Formula & Symmetry & Case & expt. & Theory & Remark & Result \\
\hline
monoclinic InSbS & Cm & two-dimensional (2D) nanosheet, 1 layer & - & r2SCAN & doubtful: it includes the strain energy of another functional's geometry & formation energy -0.34 eV per atom \\
CaSc2Zn9 & C2/m & neutral Zn vacancy (site 1 of 4), 36-atom cell & - & PBEsol & - & density of states within about 0.4 eV of the Fermi level 0.627 states/eV per atom \\
tetragonal LaRuNiGa₂ & P4/nmm & (100) surface plane, 6.5 Å film & - & PBEsol & doubtful & density of states within about 0.2 eV of the Fermi level 0.596 states/eV per atom \\
monoclinic CaMg₂Al₂N₄ & Cm & neutral vacancy on the aluminum sublattice (V_Al) (site 2 of 2), 27-atom cell, from the pure elements & - & HSE06 & doubtful: it includes the strain energy of another functional's geometry & formation energy 8.92 eV \\
orthorhombic Sc₄BiSe₃ & Pmmm & neutral bismuth-on-selenium antisite defect (Bi_Se) (site 1 of 2), 32-atom cell & - & HSE06 & - & density of states within about 0.4 eV of the Fermi level 0.441 states/eV per atom \\
tetragonal MnPd₉Ni₂ & P4/mmm & neutral manganese-on-palladium antisite defect (Mn_Pd) (site 1 of 4), 48-atom cell & - & r2SCAN & doubtful: the cells may be in different spin or electronic states, so their differences needn't come from the stated change & density of states within about 0.4 eV of the Fermi level 0.858 states/eV per atom; spin polarisation near the Fermi level -39.36 %; net spin moment of the cell 39.66 μB \\
Ag3Br3Cl2 & Cm & - & - & HSE06 & - & computed band gap 0.00 eV \\
tetragonal Hf₂TiGe₂ & P4/mbm & (101) surface plane, 9.8 Å film & - & r²SCAN+SOC & - & work function 3.82 eV \\
tetragonal AuNi₅Te₈ & I4̄m2 & - & - & HISS & - & density of states within about 0.4 eV of the Fermi level 0.439 states/eV per atom \\
NaSr2O6At & Fm-3m & - & - & r2SCAN & - & hole mass (harmonic mean over directions) 1.419 m_e \\
Ta2NbCo9 & R-3m & - & - & r2SCAN & without LO-TO splitting & highest zone-center phonon 298 cm⁻¹ \\
orthorhombic CaAg₂ & Imma & neutral vacancy on the calcium sublattice (V_Ca), 24-atom cell & - & r²SCAN+D4 & - & density of states within about 0.4 eV of the Fermi level 0.348 states/eV per atom \\
trigonal In₂AlN₃ & P3̄m1 & (101̄0) surface plane, 13.6 Å film & - & BLYP & doubtful: it includes the strain energy of another functional's geometry & surface energy 1.21 J/m² \\
CaCu2Zn2 & I4/mmm & Ag substituting for Zn, 1 in 10 & - & PBEsol & - & substitution energy 0.26 eV \\
tetragonal NiAlS₂ & I4̄2d & - & - & PBEsol+DMFT & - & largest lasting moment of a d shell in the paramagnet 0.926 μB; largest instantaneous moment of a d shell 1.038 μB \\
monoclinic ordered SnMoS₃.₅Te₀.₅ & Cm & selenium at the sulfur position (Se_S) (site 4 of 5), 1 in 28 & - & optB88-vdW & - & density of states within about 0.4 eV of the Fermi level 0.437 states/eV per atom \\
trigonal Ti₃TaIn₂C₂ & P3m1 & - & - & vdW-DF2 & - & density of states within about 0.4 eV of the Fermi level 0.400 states/eV per atom \\
In5GaAs6 & P3m1 & neutral As vacancy (site 3 of 6), 36-atom cell, from the pure elements & - & PBEsol & - & formation energy 2.27 eV \\
tetragonal WCoNi₂ & I4̄m2 & neutral nickel-on-tungsten antisite defect (Ni_W), 32-atom cell & - & r2SCAN & - & density of states within about 0.4 eV of the Fermi level 0.944 states/eV per atom \\
tetragonal BaSr₂In₃ & P4/mmm & (101) surface plane, 7.7 Å film & - & PBEsol & - & surface energy 0.69 J/m² \\
WTiMo2S8 & P3m1 & - & - & r2SCAN & - & density of states within about 0.4 eV of the Fermi level 0.143 states/eV per atom \\
monoclinic InGa₆As₆Sb & Cm & neutral arsenic-on-gallium antisite defect (As_Ga) (site 6 of 6), 42-atom cell & - & HSEsol & - & computed widest gap near the Fermi level 0.320 eV; computed gap between filled and empty levels 0.320 eV \\
orthorhombic ordered Cu₂Zn₀.₅Hg₀.₅GeSe₃Te & Amm2 & - & - & optB88-vdW & doubtful: it includes the strain energy of another functional's geometry & energy of mixing from Cu2HgGeSe3Te and Cu2ZnGeSe3Te in the Amm2 structure 10.05 meV/atom \\
Ru2Ge3 & P-4c2 & Fe substituting for Ge (5-fold site), 1 in 24 & - & vdW-DF-cx & doubtful: it includes the strain energy of another functional's geometry & substitution energy 2.60 eV \\
Ga2SeS & - & Bi substituting for Se in a sheet, 1 in 8 & - & r2SCAN & doubtful & electron affinity 5.53 eV \\
monoclinic ordered MoTe₁.₂₅S₀.₇₅ & Cm & - & - & SG4 & doubtful & electron effective mass 0.74 electron masses \\
Pd7Au6Sn3 & P4/mmm & neutral C interstitial, 32-atom cell, from the pure elements & - & LDA & doubtful: it includes the strain energy of another functional's geometry & formation energy 4.09 eV \\
rhombohedral LaGaO3 & R-3c & Nd substituting for La, 12.5% Nd & undoped LaGaO3 (Pnma): band gap 4.4 eV & DD-RSH-CAM & doubtful & computed widest gap near the Fermi level 6.841 eV \\
Ba4AsP & P4/mmm & - & - & PBEsol & - & bulk modulus 31 GPa \\
tetragonal BaMgAsF & P4/nmm & phosphorus at the arsenic position (P_As), 1 in 8 & - & r2SCAN & - & substitution energy 0.09 eV \\
hexagonal LaNiSb & P6₃/mmc & (112̄0) surface plane, 6.5 Å film & - & PBEsol & - & surface energy 1.28 J/m² \\
monoclinic K₂S₂O₅ & P2₁/m & (010) surface plane, 9.2 Å film & - & HSE06 & - & computed smallest direct gap 4.500 eV \\